Computed values

optB86b-vdW run on tetradymite (Bi2STe2) (R-3m) finished: volume = 32 Å³ per atom [experiment: volume = 32.29 Å³/atom (diffraction)]
HSE06 run on rhombohedral RbS2Sm (R-3m) (remark: 4f levels left out) finished: theoretical band gap = 3.1 eV
PBE0 run on monoclinic O5Y2Zr (P21/c) finished: net moment = 0.0 μB per atom
HSE06 run on monoclinic O8SmTlW2 (C2/c) finished: density = 8.52 g/cm³, energy above competing phases = -23 meV/atom
r2SCAN run on hexagonal Al3C4Zr2(0001) surface (P63/mmc) (remark: on the Al side of (0001), next to Al and C) finished: barrier to splitting adsorbed N2 in r2SCAN = 1.73 eV, barrier to splitting gaseous N2 in r2SCAN = 1.64 eV, transition-state energy for splitting N2 in r2SCAN = 1.636 eV
the study of adsorption in HSE06 (starting from r2SCAN+rVV10's structures) run on Ag2GaAlTe4 (I-4), (110) surface finished: adsorption energy of CO by HSE06 = -0.29 eV
BEEF-vdW, on RPBE's structures run on tetragonal AlCo4Fe3(100) surface (P4/mmm) finished: adsorption energy of H by BEEF-vdW = -0.48 eV, adsorption energy of S by BEEF-vdW = -2.38 eV, adsorption energy of H less that of S by BEEF-vdW = 1.90 eV
r2SCAN run on half-Heusler NiSbTm(110) surface, spin-unpolarized finished: surface energy = 1.4 J/m²